With PBE, we obtain for CaTa2O6 (P42/mnm) a hole mass (harmonic mean over directions) of 2.649 m_e.
Calculations on a sheet of CoSe with LDA yield a density of states within about 0.2 eV of the Fermi level of 1.100 states/eV per atom, a spin polarisation near the Fermi level of 29.33 % and a largest spin moment on one atom of 0.293 μB.
With HSE06, we obtain for ZrSnO4 (I-4m2) a theoretical band gap of 4.95 eV.
Calculations on Li6NI3 (I4/m) with PET-OMat-S (machine-learned potential) yield a formation energy of -0.97 eV per atom.
Calculations on PbMgS2 (R3m) (at the lattice parameters of PbCdS2) with PBE yield a mean distance to the nearest neighbour of 2.648 Å and a mean distance from the Mg site to its 4 nearest neighbours of 2.549 Å.
With PBEsol, we obtain for orthorhombic SrZrO3 (Pnma) (-3% [010] uniaxial strain) a theoretical band gap of 3.75 eV.
With PBEsol, we obtain for wurtzite AlSb a shear modulus (Hill average) of 28.00 GPa, a Young's modulus (Hill average) of 71.59 GPa, an elastic constant C11 of 95.17 GPa, an elastic constant C12 of 37.42 GPa and an elastic constant C13 of 27.31 GPa. Experimentally, AlSb (F-43m) has a shear modulus of 33 GPa (polycrystal, 298 K). Experimentally, AlSb (zincblende, F-43m) has a Young's modulus of 79.4 GPa (isotropic polycrystal average).
Calculations on Cu2ZnV3O8 (C2/m) with PBE+U yield a volume of 11.0 Å³ per atom.
With PBE, we obtain for Li2SbOF5 (P3_1) (biaxially strained by -0.8% in the (0001) plane) an energy relative to the unstrained cell of 0.759 meV/atom and a mean in-plane stress, positive in tension of -0.683 GPa.
With PBE+D3, we obtain for BrF3 (Cmc2_1) (biaxially strained by +1% in the (001) plane) a hole mass (harmonic mean over directions) of 2.128 m_e.
With PET-MAD-S 1.6 (machine-learned potential), we obtain for Al4PAs3 (Pmm2) (biaxially strained by +3% in the (001) plane) an energy relative to the unstrained cell of 13.11 meV/atom and a mean in-plane stress, positive in tension of 3.081 GPa.
With PBE, we obtain for La2MnAlO6 (P4/mmm) (at 4 GPa) (remark: doubtful) a net magnetic moment of 0.40 μB per atom.
Calculations on HfNbGe2O8 (I-4) with MACE-MPA-0 (machine-learned potential) yield a formation energy of -2.48 eV per atom.
With SCAN, we obtain for PbMg2SeTe2 (Imm2) a volume of 35.1 Å³ per atom.
Calculations on Sr2HgB2O6 (R-3m) with mBJ yield a mean electron effective mass of 0.49 electron masses.
With PBE, we obtain for B3 AlAs a formation energy of -0.50 eV per atom. Experimentally, it has a formation enthalpy of -27.8 kcal/mol (298 K).
Calculations on CeFeIrP2 (I-4m2) with PBE (remark: doubtful) yield a density of states within about 0.2 eV of the Fermi level of 1.251 states/eV per atom.
Calculations on Cu2SiO4 (I4_1/amd) (biaxially strained by +1.6% in the (001) plane) with PBE yield a density of states within about 0.4 eV of the Fermi level of 0.200 states/eV per atom, a spin polarisation near the Fermi level of -7.27 %, a largest spin moment on one atom of 0.589 μB, an energy relative to the unstrained cell of 4.466 meV/atom and a mean in-plane stress, positive in tension of 3.771 GPa.
With PBEsol, we obtain for MgTe3 (P-42_1m) a volume of 32.8 Å³ per atom.
Calculations on In4GaAlAs6 (Cm) with r2SCAN yield a hole mass (harmonic mean over directions) of 0.083 m_e.
With SevenNet-0 (machine-learned potential), we obtain for YbO (Fm-3m) a volume of 13.4 Å³ per atom. Experimentally, it has a volume of 14.35 Å³/atom (diffraction).
With r2SCAN, we obtain for β-SrSi2 (I4_1/amd) (+2.4% [001] uniaxial strain) a volume of 23.1 Å³ per atom. Experimentally, unstrained SrSi2 (I41/amd) has a volume of 22.63 Å³/atom (diffraction).
With r2SCAN+rVV10, we obtain for ZrTiSi2 (Pmmm) (at 4 GPa) a density of states within about 0.2 eV of the Fermi level of 0.442 states/eV per atom and a mean Fermi velocity of 5.360 10⁵ m/s.
Calculations on RbC8 (P6/mmm) with PET-MAD-S 1.6 (machine-learned potential) yield a bulk modulus of 85 GPa.
With revPBE, we obtain for Al4P2AsSb (P-42m) (-2.4% [110] uniaxial strain) a theoretical band gap of 0.44 eV.
Calculations on TaGe (Fm-3m) with PBEsol yield a formation energy of 0.07 eV per atom.
With PBE, we obtain for ZnTe (F-43m) (+2% biaxial strain in the (111) plane) a volume of 30.4 Å³ per atom. When unstrained ZnTe (F-43m) is measured, the volume is 28.08 Å³/atom (diffraction).
Calculations on AuCrO2 (C2/m) with rev-vdW-DF2 yield a theoretical band gap of 0.60 eV.
With PET-OMAD-S (machine-learned potential), we obtain for wurtzite CuI (P6_3mc) a volume of 26.4 Å³ per atom. In experiments on it, the volume is 28.51 Å³/atom (diffraction).
Calculations on B11 TiCu (under 20 GPa) with PET-MAD-S 1.6 (machine-learned potential) yield a volume of 12.5 Å³ per atom. In the lab, TiCu (P4/nmm) at ambient pressure shows a volume of 14.22 Å³/atom (diffraction).
With PET-OMat-S (machine-learned potential), we obtain for CuGe2SnTe5 (P3m1) (remark: doubtful: it includes the strain energy of another functional's geometry) a formation energy of -0.07 eV per atom.
With PBE, we obtain for CaGa4 (I4/mmm) a volume of 21.0 Å³ per atom.